Calculated properties

Within DFT (r2SCAN), N2NbTi [P4/mmm] (+0.8% biaxial strain in the (001) plane) is found to have an atomic volume of 10.3 Å^3/atom.
Experiment gives unstrained OZr3 (R-3c) a volume of 17.83 Å³/atom (diffraction). Within PET-MAD-S 1.6 (machine-learned potential), OZr3 [P6322] (+1.5% biaxial strain in the (11-20) plane) is found to have an atomic volume of 18.3 Å^3/atom.
Within DFT (r2SCAN), Al2W [P6422] (at 2 GPa) is found to have an atomic volume of 15.0 Å^3/atom.
Hf2LaNaO6 [P4/mmm] was studied in MACE-MPA-0 (machine-learned potential), where its atomic volume equals 13.8 Å^3/atom.
Experiment gives ZrSi2 (Cmcm) a volume of 16.71 Å³/atom (diffraction). zirconium disilicide [P6222] was studied in r²SCAN+SOC, where its atomic volume equals 16.6 Å^3/atom.
Within PBEsol+D3, Cd4O5Zn [R3m] (at 4 GPa) is found to have an atomic volume of 14.5 Å^3/atom.
Hg4Te7Zn3 [R3m] (R3m order with 14% unlike pairs) was studied in DFT-PBEsol, where its atomic volume equals 31.7 Å^3/atom.
Al3CrNi2 [P4/mmm] (-1% biaxial strain in the (001) plane) was studied in DFT (r2SCAN) (remark: not the ground state), where its atomic volume equals 12.4 Å^3/atom.
Experiment gives FePt3 (Pm-3m) a volume of 14.42 Å³/atom (diffraction). Within DFT-PBEsol, FePt3 [P4/mmm] is found to have an atomic volume of 14.3 Å^3/atom.
Within r²SCAN+rVV10, Co4MoNi2W [Cmmm] is found to have an atomic volume of 11.3 Å^3/atom.
CdHg3S4 [R3m] (-2.4% uniaxial strain along [11-20]) was studied in SevenNet-l3i5+D3(BJ) (machine-learned potential), where its atomic volume equals 25.7 Å^3/atom.
In experiments on InP (F-43m), the volume is 25.03 Å³/atom (diffraction). Within SCAN+rVV10, indium phosphide [P63/mmc] is found to have an atomic volume of 20.7 Å^3/atom.
TaCr8 [I4/mmm] was studied in DFT-PBEsol, where its atomic volume equals 11.9 Å^3/atom.
Within SevenNet-l3i5 (machine-learned potential), AgCuSnTe3 [P21/m] (-1.6% uniaxial strain along [100]) is found to have an atomic volume of 26.9 Å^3/atom.
CuGaInPt [F-43m] was studied in MACE-MPA-0 (machine-learned potential), where its atomic volume equals 16.3 Å^3/atom.
C2Hf5P2Zr [Amm2] (+3% biaxial strain in the (100) plane) was studied in DFT (r2SCAN), where its atomic volume equals 16.6 Å^3/atom.
CoFe2Ni2Pd3 [R3m] (at 6 GPa) was studied in DFT (r2SCAN), where its atomic volume equals 12.4 Å^3/atom.
Within AM05, CHfTi2 [Cmmm] is found to have an atomic volume of 15.2 Å^3/atom.
Mn5Fe2Co3 [P4/mmm] (+2% biaxial strain in the (100) plane) was studied in MEAM (force field), where its atomic volume equals 11.7 Å^3/atom.
potassium tetrachloroplumbate(II) [C2/m] (-1.6% biaxial strain in the (001) plane) was studied in DFT-PBEsol, where its atomic volume equals 29.9 Å^3/atom.
calcium orthovanadate [C2/m] (-1.5% uniaxial strain along [010]) was studied in DFT-PBEsol, where its atomic volume equals 12.7 Å^3/atom.
As measured, unstrained ZrSiO4 (I41/a) has a volume of 9.81 Å³/atom (diffraction). reidite (zirconium silicate) (+0.75% biaxial strain in the (110) plane) was studied in DFT-PBEsol, where its atomic volume equals 9.9 Å^3/atom.
Within rVV10, C10H8As3O6V [C2] is found to have an atomic volume of 13.0 Å^3/atom.
Ag5As2CuS8 [C2] (at 1 GPa) was studied in DFT (r2SCAN), where its atomic volume equals 21.4 Å^3/atom.